DFT results

[DFT-PBEsol] In4GaAs2Sb3 (space group Cm), +1.5% biaxial strain in the (100) plane, other dimensions held: strain energy E_s = 4.759 meV per atom, average in-plane stress (tensile positive) = 1.628 GPa
[PET-OMat-S (machine-learned potential)] cubic sodium orthoantimonate (space group P-43n, cubic), -2% equibiaxial strain in (111): strain energy E_s = 1.537 meV per atom, average in-plane stress (tensile positive) = -0.775 GPa
[PBE+D3(BJ)] trigonal Bi2LaLi3 (space group P-3m1, trigonal), +2% equibiaxial strain in (0001) (remark: without LO-TO splitting): maximum zone-center phonon frequency (no LO-TO splitting) = 374 1/cm
[AM05] B2 CoGa (space group Pm-3m, cubic), -1.2% strain applied along the [110] axis: volume = 11.5 Å³/atom; vs experiment: unstrained CoGa (Pm-3m): volume 11.92 Å³/atom (diffraction)
[DFT-PBE] tetragonal PbSn4Te5 (space group I4/mmm, tetragonal), +2% strain applied along the [100] axis: volume = 34.3 Å³/atom
[DFT-PBE] trigonal IrNi2Si6 (space group P-3m1, trigonal) (remark: doubtful): electronic DOS in a window of about ±0.2 eV centered on the Fermi energy = 0.276 states/eV per atom
[DFT (r2SCAN)] orthorhombic GeMoSiZr (space group Pmmm, orthorhombic), pressure: 6 GPa: a-axis length = 3.500 Å, unit cell dimension b = 3.972 Å, length of lattice vector c = 4.591 Å, ρ = 7.489 g/cm3, ⟨d_NN⟩ = 2.647 Å, shortest Mo–neighbor distance in the first coordination shell = 2.647 Å
[r²SCAN+D3(BJ)] monoclinic S3SeW2 (space group P2/m, monoclinic): volume = 18.6 Å³/atom
[PBE+D3(BJ)] CdZnGa4O8 (space group C2/m), -1% biaxial strain in the (001) plane (remark: doubtful): harmonic mean of the directional hole effective masses = 1.625 m₀
[PBE+D3(BJ)] trigonal GeSSe (space group P3m1, trigonal): lowest q = 0 optical phonon frequency ν_opt (minus sign if imaginary) = 131.3 1/cm
[PET-OMAD-S (machine-learned potential)] hexagonal B7N8Sc (space group P-6m2, hexagonal) (remark: doubtful: it includes the strain energy of another functional's geometry): formation enthalpy = -0.43 eV atom⁻¹
[DFT (r2SCAN)] orthorhombic Al2CoCu (space group Pmc21, orthorhombic): electronic DOS in a window of about ±0.2 eV centered on the Fermi energy = 0.404 states/eV per atom
[DFT-PBEsol] monoclinic PbSiSn (space group Cm, monoclinic): electronic DOS in a window of about ±0.2 eV centered on the Fermi energy = 0.135 states/eV per atom
[PW91] cubic F2Ga2MgN2 (space group F-43m, cubic): computed lowest direct bandgap = 0.304 eV
[DFT-PBEsol] YB6 (space group Pm-3m): electronic DOS in a window of about ±0.2 eV centered on the Fermi energy = 0.121 states/eV per atom
[DFT (r2SCAN)] monoclinic NbSi6TaV (space group P2, monoclinic): electronic DOS in a window of about ±0.2 eV centered on the Fermi energy = 0.395 states/eV per atom